First-principles data

At the rev-vdW-DF2 level, hexagonal GST (under +1.2% shear between [0001] and [11̄00]) shows a calculated band gap of 0.23 eV. When unstrained Ge2Sb2Te5 (hexagonal, P-3m1) is measured, the optical gap is 0.5 eV. At the LDA level, MoPt2-type VNi₂ shows a calculated band gap of 0.00 eV. According to r2SCAN+D3(BJ), K₆HgTe₄ (space group P6₃mc, hexagonal) (remark: doubtful: it includes the strain energy of another functional's geometry) has a formation energy of -1.10 eV per atom. At the GGA-PBEsol level, GdGa (space group Cmcm, orthorhombic) shows a lattice constant a of 4.258 Å, a lattice constant b of 10.90 Å, a lattice constant c of 4.085 Å, a density of 7.951 g/cm³, a mean distance to the nearest neighbour of 2.814 Å and a shortest distance from Gd to its first shell of neighbours of 3.046 Å. Experimentally, it has a = 4.345, b = 11.019, c = 4.108 Å (polycrystal, 295 K, powder X-ray diffraction, on the paper's own axes). At the MACE-MPA-0 (machine-learned potential) level, CuCdC2O6 (space group R-3) shows an elastic constant C11 of 124.6 GPa, an elastic constant C12 of 139.8 GPa, an elastic constant C13 of 64.26 GPa, an elastic constant C33 of 132.5 GPa and an elastic constant C44 of -2.73 GPa. According to PET-MAD-S 1.6 (machine-learned potential), hcp hafnium (space group P6₃/mmc, hexagonal) has a lowest optical phonon at the zone centre (negative if imaginary) of 81.52 cm⁻¹. According to GGA-PBEsol, InGa₂Al₂Sb₅ (space group R3m, rhombohedral) (under +5.4% shear between [112̄0] and [11̄00]) has an energy relative to the unstrained cell of 7.902 meV/atom and a shear stress of 1.549 GPa. According to PET-OMAD-S (machine-learned potential), TaW₃CN₃ (space group Cm, monoclinic) has a shear modulus (Hill average) of 57.23 GPa and a Young's modulus (Hill average) of 160.7 GPa. According to LDA, platinum silicide (space group Pm3̄m, cubic) has a volume of 14.0 Å³ per atom. Experiment gives PtSi (Pnma) a volume of 14.79 Å³/atom (diffraction). According to GGA-PBE, wurtzite aluminum nitride ((101̄0) in-plane biaxial strain of -0.5%) has a hole mass (harmonic mean over directions) of 0.663 m_e, an energy relative to the unstrained cell of 0.696 meV/atom and a mean in-plane stress, positive in tension of -1.993 GPa. At the LDA level, CoNi₂Si₆ (space group Immm, orthorhombic) (-1.5% (001) biaxial strain, out-of-plane dimension fixed) shows a density of states within about 0.2 eV of the Fermi level of 0.129 states/eV per atom, an energy relative to the unstrained cell of 8.164 meV/atom and a mean in-plane stress, positive in tension of -7.077 GPa. According to GGA-PBE, PZT 50/50 (space group P4mm, tetragonal) has a formation energy of -2.39 eV per atom. According to LDA, PtOSe (space group P3m1) has a volume of 14.3 Å³ per atom. At the PET-OMat-S (machine-learned potential) level, PtCoFe₆ (space group R3̄m, rhombohedral) shows an elastic constant C44 of 70.92 GPa, a Poisson's ratio (Hill average) of 0.295, a longitudinal speed of sound in a polycrystal of 5.243 km/s, a transverse speed of sound in a polycrystal of 2.828 km/s and an elastic Debye temperature of 407.2 K. At the PET-OMat-S (machine-learned potential) level, YAu₂ (space group I4/mmm, tetragonal) (in the unit cell of ScAu₂) (remark: without LO-TO splitting) shows a highest zone-center phonon of 205 cm⁻¹. At the r²SCAN level, B2 cobalt monosilicide (remark: doubtful) shows a magnetic moment of 0.46 μB per atom. According to LDA, B2 rhodium aluminide (space group Pm3̄m, cubic) has a volume of 12.9 Å³ per atom. At the MACE-MPA-0 (machine-learned potential) level, TaMn₄Al₈ (space group I4/mmm, tetragonal) shows a formation energy of -0.26 eV per atom. According to GGA-PBE, ZrSnH₄ (space group R3̄m, rhombohedral) has a formation energy of -0.05 eV per atom. According to HSE06@PBE, ordered Ga₀.₇₅Al₀.₂₅As (space group Pm, monoclinic) (+2% (001) biaxial strain, out-of-plane dimension fixed) has a calculated smallest direct gap of 1.175 eV. Experimentally, Ga0.75Al0.25As (alloy, F-43m) has a band gap of 1.81 eV (film, 300 K, direct, reflectivity). According to GGA-PBE, a 2D slab of ZrTiSnTe₆ has a density of states within about 0.2 eV of the Fermi level of 0.431 states/eV per atom. According to GGA-PBEsol, GaY2BN4 (space group Pm) has a formation energy of -1.09 eV per atom. According to MS2, Cr3SnN (space group R-3m) (-3% biaxial strain in the (11-20) plane, other dimensions held) has a magnetic moment of 0.00 μB per atom. According to PW91, a 2D slab of ordered Hf₀.₅Ti₀.₅Se₂ (in-plane strain: +2.25%, biaxial) has an electron affinity of 5.42 eV.